Computed values

K2CuTaSe4 [Fddd]; HSE06; computed bandgap: 2.9 eV
barium cyanamide [Pnnm]; r²SCAN+rVV10; magnetic moment per atom: 0.0 μ_B/atom
tungsten bronze K$_2$LaNb$_5$O$_{15}$; r²SCAN, of the electrons alone, at long wavelengths; RI: 2.327; birefringence: 0.057
Cd1 O6 Pb2 W1 [R3]; HSE06 with spin-orbit coupling; fraction of the CBM spin texture along a single axis (HSE06): 69 %; HSE06 spin-splitting energy ΔE at the CBM: 87 meV; HSE06+SOC band gap: 3.53 eV; HSE06 VB-edge uniaxial spin fraction: 75 %; VBM spin splitting (HSE06): 20 meV; α$_R$ (CBM, HSE06): 0.69 eV Å
Li2MgCl4 [Pc]; PBEsol; volume: 24 Å³/atom
La2NSeF [P3m1]; r2SCAN; maximum thickness-mode coupling k_t² for longitudinal bulk acoustic waves: 0.9 %; maximum longitudinal piezoelectric coefficient d$_{33}$: 5.9 pC/N; maximum longitudinal piezoelectric stress coefficient: 0.46 C m⁻²; max. clamped-film piezoelectric constant e31,f: 0.65 C m⁻²; g$_{33}$,max: 35.1 mV m/N; (e$_{31}$,f²/ε)_max: 2.6 GPa
KSbO$_2$ [C2/c]; r2SCAN (remark: without LO-TO splitting); ω$_{max}$(Γ): 613 cm-1
Tl$_2$I$_3$O$_3$ [Cm]; r²SCAN+rVV10; density ρ: 6.52 g/cm^3; energy relative to competing phases: 31 meV per atom; atomisation energy per atom: 2.74 eV atom⁻¹
RbLaO$_2$ [R-3m]; HSE06; computed minimum direct energy gap: 4.86 eV
zircon-type LuVO4 [I41/amd]; HSE06; computed bandgap: 4.5 eV; vs measured: band gap = 3.76 eV (optical absorption)
Pb2BiVO6 [Cmc21]; r2SCAN; frequency of the highest optical mode at q = 0 neglecting LO–TO splitting: 850 cm-1; wavenumber of the most intense Raman band in the 700–1400 cm⁻¹ region: 850 cm-1; Raman scattering efficiency of the strongest peak in the 700–1400 cm⁻¹ range: 423.7 10⁻⁹ per cm and steradian; total Raman efficiency S$_{tot}$ in the 700–1400 cm⁻¹ window without LO lines: 583.6 10⁻⁹ per cm and steradian; peak area of the strongest Raman mode in the 700–1400 cm⁻¹ region normalized to the area of the entire spectrum: 14 %
NaBaBN$_2$ [P4/nmm]; r2SCAN; density ρ: 3.77 g/cm^3; energy relative to competing phases: 10 meV per atom; atomisation energy per atom: 4.79 eV atom⁻¹
Tl2SrO2 [R-3m]; optB86b-vdW; ΔH$_f$: -1.6 eV atom⁻¹
K$_2$(NO$_2$)I [Cm]; r2SCAN; density ρ: 2.58 g/cm^3; energy relative to competing phases: 16 meV per atom; atomisation energy per atom: 3.44 eV atom⁻¹
La$_2$GaAlO$_6$ [R-3]; r2SCAN; computed bandgap: 4.7 eV
Ca$_3$SnS$_4$ [Pmmm]; a calculation of effective masses (r²SCAN on HSE06's structure, without spin-orbit coupling); smallest principal effective mass of holes: 0.128 m0; maximum eigenvalue of the hole effective-mass tensor: 1.113 m0; energy separation between the highest and second-highest valence bands at the VBM k-point: 2.31 eV
LaAu$_4$ [I4/mmm]; r²SCAN+rVV10; volume: 21 Å³/atom
LaNiPO [P4/nmm]; r2SCAN; ΔH$_f$: -2.1 eV atom⁻¹
LaTaON2 [Pmc21]; r²SCAN, of the electrons alone, at long wavelengths; RI: 2.915; birefringence: 0.359
Na3AlP2 [Ibam], temperature: 300; Boltzmann equation in PET-MAD, on a structure that the potential relaxed and DFT didn't; mean phonon thermal conductivity κ$_{ph}$ at 300 K from the Peierls-Boltzmann equation with a learned interatomic potential: 1.46 W/m·K; lattice thermal conductivity along the most conductive direction at 300 K from the Boltzmann transport equation with a machine-learned potential: 1.90 W/m·K; lattice thermal conductivity along the least conductive direction at 300 K (BTE, machine-learned potential): 1.23 W/m·K; highest-to-lowest directional ratio of lattice thermal conductivity κ$_l$ at 300 K obtained by solving the BTE with a machine learning potential (MLP): 1.55; Tr(κ$_L$)/3 of the isotope-pure crystal at 300 K from the phonon Boltzmann equation with an ML interatomic potential: 1.46 W/m·K; mean ratio of phonon linewidth to phonon frequency at 300 K from the Boltzmann equation with MLIP force constants: 5.0 %
CaCu [P6$_3$/mmc], NSP calculation; r2SCAN; density ρ: 3.23 g/cm^3; atomisation energy per atom: 3.09 eV atom⁻¹; N(E$_F$): 0.505 per eV per atom; vs measured: CaCu (α, Pnma): density = 3.52 g/cm³ (X-ray diffraction)
AuSiP [R-3m]; HSE06; magnetic moment per atom: 0.0 μ_B/atom
K$_4$NbSe$_4$F [P-43m]; r2SCAN; ΔH$_f$: -1.6 eV atom⁻¹
lithium fluoride; PBEsol; PBEsol temperature derivative of pressure at constant volume and 300 K: 7.45 MPa/K